DFT results

With r2SCAN, we obtain for CaAs [P$\bar{6}$2m] (elements: metals) (remark: another defect is cheaper) an energy cost of the most favourable interchange of two atoms of different species of 6.37 eV. Calculations on Rb4Sn2Te7 [C2] with r2SCAN+rVV10 yield a V/N of 42.2 A^3/atom. Calculations on BaTe2O7 [P212121] (element: O) with r2SCAN yield an O vacancy formation energy E$_{vac}$ at the surface of -0.15 eV. Experimentally, InPO4 (orthorhombic, Cmcm) has a band gap of 4.5 eV. Calculations on indium phosphate (InPO$_{4}$) [P2$_{1}$/c] with HSE06 yield a calculated smallest valence-to-conduction band separation at the same k-point of 4.83 eV and a calculated band gap including spin-orbit coupling of 4.76 eV. Measurements on BiSbO4 (C2/c) find a volume of 12.86 Å³/atom (293 K, diffraction). Calculations on kyawthuite (bismuth antimonate) with r2SCAN+rVV10 yield a V/N of 12.9 A^3/atom. With r2SCAN, we obtain for SrAcS$_{2}$ [R$\bar{3}$m] a net spin moment of 0.00 μB per atom. Calculations on Ba$_{6}$Sb$_{2}$Te$_{3}$ [R$\bar{3}$c] with r2SCAN+rVV10 yield a modulus of rigidity (G) of 12 GPa and a Young's modulus (Y) of 31 GPa. Calculations on CoPt2 [C2/m] with r2SCAN yield an enthalpy of formation of -0.09 eV atom⁻¹. Calculations on Bi$_{2}$Mn(TeO$_{6}$)(SeO$_{4}$)$_{2}$ [P$\bar{3}$1c] with r2SCAN+rVV10 yield a V/N of 13.9 A^3/atom. Calculations on the (211) surface of Ca2Ta2O7 [Fd-3m] (against: GaAs) with band alignment (HSE06, as a correction to r2SCAN) (remark: a learned potential puts a cut that couldn't be used 0.17 J/m² lower) yield a barrier height for electron injection from GaAs (HSE06) of 2.01 eV, a HSE06 valence band offset (hole barrier) from GaAs of 0.42 eV and a HSE06 barrier min(Φ$_{e}$, Φ$_{h}$) for injection from GaAs at the most stable surface of 0.42 eV. Calculations on CaTi$_{2}$VSb$_{4}$ [Fmmm] with r2SCAN yield a net spin moment of 0.00 μB per atom. Calculations on Ag$_{3}$VTe$_{4}$ [P$\bar{4}$3m] with r2SCAN+rVV10 yield a calculated energy gap of 0.66 eV. With r2SCAN+rVV10, we obtain for Cs2IPrTe2 [P-3m1] (remark: or more) a hole effective mass in the heaviest direction of 50 m_e. With r2SCAN+rVV10, we obtain for ordered SiSe$_{0.5}$S$_{1.5}$ [Cccm] a net spin moment of 0.00 μB per atom. In experiments on GeS (Pnma), the band gap is 1.6 eV. With HSE06, we obtain for orthorhombic germanium monosulfide [Pnma] a calculated energy gap of 1.34 eV. Calculations on BeSc$_{2}$GeS$_{6}$ [P2$_{1}$/c] with r2SCAN yield a bulk elastic modulus of 39 GPa.